Formula  Symmetry  Case  expt.  Theory  Remark  Result
Na2TiWO6  R3  at 6 GPa  -  GGA-PBEsol  -  unit-cell parameter a 5.149 angstrom; lattice constant c 14.99 angstrom; density ρ 5.407 g/cm³; ⟨dNN⟩ 1.925 angstrom; average nearest-neighbor distance at the 6-coordinate Na site 2.308 angstrom
monoclinic Ga₇P₄As₂Sb  Cm, monoclinic  -  -  PBE+D3(BJ)  -  V/N 22.4 Å³ per atom
Hg3SSeTe  P3m1  -  -  Stillinger-Weber (force field)  -  lowest ω_opt(Γ) (< 0 if imaginary) 35.55 cm⁻¹
monoclinic NiPd₂CoGe₄  Pm, monoclinic  -  -  GGA-PBEsol  -  ΔEf -0.43 eV/atom
monoclinic Zr₃Si₃N₈  Pm, monoclinic  -  -  PET-MAD-S 1.6 (machine-learned potential)  -  V/N 13.4 Å³ per atom
rhombohedral Sn₃Zr₃N₈  R3, rhombohedral  -  -  GGA-PBEsol  doubtful  orientationally averaged effective hole mass (harmonic average) 3.764 m0
rock-salt ScSb  Fm-3m  -  volume = 25.05 Å³/atom (diffraction)  GGA-PBE  -  V/N 25.6 Å³ per atom
In2Ga2AlP5  R3m  -3.6% biaxial strain in the (0001) plane  -  r2SCAN meta-GGA  -  unit-cell parameter a 3.838 angstrom; lattice constant c 49.92 angstrom; density ρ 4.308 g/cm³; ⟨dNN⟩ 2.383 angstrom; distance from aluminum to the closest atom in its first coordination shell 2.356 angstrom; distance from aluminum to the furthest atom in its first coordination sphere 2.363 angstrom
monoclinic V₃WSeTe₇  Pm, monoclinic  -  -  r2SCAN+rVV10  -  unit-cell parameter a 6.346 angstrom; cell parameter along the b axis 3.451 angstrom; lattice constant c 13.26 angstrom; density ρ 7.485 g/cm³; ⟨dNN⟩ 2.655 angstrom; interaxial angle β in the conventional cell 90.08 °
orthorhombic Ru₂AsSe  Pmm2, orthorhombic  on the lattice of Ru2AsS  -  DFT-LDA  -  density of states within about 0.2 eV of the Fermi energy 0.504 states/eV per atom; mean magnitude of the group velocity on the Fermi surface 3.823 10⁵ m/s
cubic Ru₂LaNaO₆  Fm3̄m, cubic  -  -  SevenNet-l3i5 (machine-learned potential)  -  V/N 12.2 Å³ per atom
orthorhombic In₃PAs₂  Pmm2, orthorhombic  +1% biaxial strain in the (001) plane  -  MACE-MPA-0 (machine-learned potential)  -  V/N 28.8 Å³ per atom
wurtzite cadmium telluride  -  -  a = 4.6, c = 7.5 Å (wurtzite), density = 5.9 g/cm³ (wurtzite, 300 K)  r2SCAN meta-GGA  -  unit-cell parameter a 4.632 angstrom; lattice constant c 7.597 angstrom; density ρ 5.647 g/cm³; ⟨dNN⟩ 2.840 angstrom
Nb3TiO8  Cmmm  -4.5% uniaxial strain along [010]  -  GGA-PBEsol  -  calculated band gap Eg 0.00 eV
monoclinic AlBN₂  Cm, monoclinic  -  -  GGA-PBE  without LO-TO splitting  highest optical phonon frequency at Γ 1120 cm⁻¹
B2 TiCo  Pm3̄m, cubic  -  a = 2.994 Å (bcc, 298 K)  GGA-PBEsol  -  density ρ 6.950 g/cm³; ⟨dNN⟩ 2.550 angstrom; unit-cell parameter a 2.944 angstrom; average nearest-neighbor distance at the 8-coordinate Ti site 2.550 angstrom